Simulation summary

Within DFT-LDA, a neutral Ga antisite on the S site (GaS) in a sheet of GaS (36-atom simulation cell) (remark: doubtful) is found to have a WF of 5.17 eV.
The (101) surface of Th3Ge2 [P4/mbm] (5.5 Å film) was studied in r²SCAN, where its WF equals 3.19 eV.
zinc-blende BP was studied in HSE, where its theoretical bandgap equals 2.04 eV. Measurements on it find a band gap of 2.0 eV (300 K).
Within GGA-PBEsol, a Pb-on-Ba substitution (PbBa) in cubic BaO3Zr [Pm-3m] (1 of 7 replaced) is found to have a unit-cell parameter a of 4.177 Å and a ΔV/V (per-atom volumes) of -0.151 %.
orthorhombic As3Ga2In3P2 [Imm2] was studied in PET-OMat-S (machine-learned potential), where its polycrystalline shear modulus in the Voigt-Reuss-Hill approximation equals 31.80 GPa, its VRH Young's modulus equals 80.20 GPa, its highest Γ-point phonon frequency of the simulation cell equals 313.3 cm⁻¹, its ΔH_mix relative to Ga5P2As3 (Imm2) and In5P2As3 (Imm2) equals 19.07 meV/atom, its Voigt-Reuss-Hill Poisson ratio ν_VRH equals 0.261 and its estimated Vickers hardness (empirical correlation) equals 4.802 GPa.
Within GGA-PBE, tetragonal ClOY is found to have a unit-cell parameter a of 3.909 Å, a c-axis length of 6.757 Å, a crystal density of 4.515 g/cm³, a nearest-neighbor distance averaged over all atoms of 2.531 Å and a smallest interatomic separation of 2.251 Å. Measurements on it find a = 3.908, c = 6.605 Å.
A neutral In-on-Al antisite in InAlO3 [R32] (40-atom cell, from the pure elements) was studied in PBEsol+D3 (remark: doubtful: it includes the strain energy of another functional's geometry), where its defect formation enthalpy ΔHf equals 3.49 eV.
W2S3O3 [Fmmm] was studied in revTPSS (remark: doubtful: it includes the strain energy of another functional's geometry), where its ΔHf equals -0.86 eV/atom.
The (001) surface of AuGa [Pnma] (9.7 Å film) was studied in GGA-PBE, where its WF equals 4.20 eV.
an orthorhombic Al2Cd(100) slab [Immm] (t_film = 4.3 Å) was studied in GGA-PBEsol, where its theoretical bandgap equals 0.00 eV.
Within r²SCAN, a hexagonal AsNi2Sb(11-20) slab [P-6m2] (t_film = 7.5 Å) is found to have a WF of 4.87 eV.
Within GGA-PBEsol, a rhombohedral NiSi4Ti(11-20) slab [R-3m] (t_film = 3.6 Å) is found to have a density of electronic states g(E) within roughly 0.2 eV on either side of the Fermi level of 0.493 states/eV per atom.
Within PET-OMat-S (machine-learned potential), the (10-10) surface of 4H-SiC [P63mc] (5.3 Å film, hydrogen-capped) is found to have a surface energy referenced to the bulk and molecular H2 of -0.171 J m-2.
Within DFT-LDA, Hg substituting for Ag in AgInS2 [Fdd2] (under -1% of biaxial strain in the (110) plane, 1 in 8) (remark: doubtful: it includes the strain energy of another functional's geometry) is found to have a substitution energy E_sub of 0.55 eV.
cubic Mg4STe3 [Pm-3m] was studied in GGA-PBEsol, where its hole conductivity effective mass (directional harmonic mean) equals 0.314 m₀, its polycrystalline shear modulus in the Voigt-Reuss-Hill approximation equals 35.89 GPa, its VRH Young's modulus equals 88.36 GPa, its highest Γ-point phonon frequency of the simulation cell equals 225.5 cm⁻¹, its Voigt-Reuss-Hill Poisson ratio ν_VRH equals 0.231 and its polycrystalline longitudinal sound velocity equals 4.800 km s⁻¹.
Within GFN1-xTB (tight binding), monoclinic GeSiSn [Cm] is found to have a ΔH_mix relative to SnSi2 (C2/m) and SnGe2 (C2/m) of -68.02 meV/atom.
A neutral Se vacancy (site 2 of 4) in a sheet of TaNbWSe4S2 (27-atom cell, from the pure elements) was studied in PET-OMat-S (machine-learned potential), where its defect formation enthalpy ΔHf equals 2.56 eV.
Within GGA-PBEsol, a tetragonal Bi2GaIn(001) slab [P-4m2] (t_film = 4.8 Å) is found to have a nearest-neighbor distance averaged over all atoms of 2.999 Å, a film thickness (nucleus to nucleus) of 3.617 Å and a smallest interatomic separation of 2.999 Å.
A thin (110)-oriented layer of CoSi2 (thickness ≈ 9 Å, Mo substituted for the outermost Si) was studied in r²SCAN, where its density of electronic states g(E) within roughly 0.2 eV on either side of the Fermi level equals 0.693 states/eV per atom, its spin polarization near the Fermi level equals -27.50 % and its maximum site-projected spin moment equals 0.470 μ_B.
an orthorhombic LaNaNi2O4(010) slab [Amm2] (t_film = 3.6 Å) was studied in GGA-PBE, where its density of electronic states g(E) within roughly 0.2 eV on either side of the Fermi level equals 0.308 states/eV per atom, its spin polarization near the Fermi level equals -3.87 % and its maximum site-projected spin moment equals 0.230 μ_B.
A neutral P vacancy in Al2AsP [P-4m2] (32-atom cell) was studied in GGA-PBE, where its theoretical max. energy gap near EF equals 0.953 eV and its theoretical HOMO-LUMO energy gap ΔEHL equals 0.000 eV.
a cubic CdMg3(111) slab [Pm-3m] (t_film = 10.0 Å) was studied in DFT-LDA, where its WF equals 4.08 eV.
Within GGA-PBE, the (110) surface of ZnTe [F-43m] (13.0 Å film) (remark: doubtful: it includes the strain energy of another functional's geometry) is found to have a surface energy per unit area of 0.31 J m-2. Experimentally, it has a surface energy of 0.56 J/m² ((110) face, fracture energy, fracture experiments).
Within GGA-PBEsol, rhombohedral Li2Na2NbO12Ta3 [R3] is found to have a hole conductivity effective mass (directional harmonic mean) of 2.563 m₀ and a ΔH_mix relative to NaLiTa2O6 (R3) and NaLiNb2O6 (R3) of 1.089 meV/atom.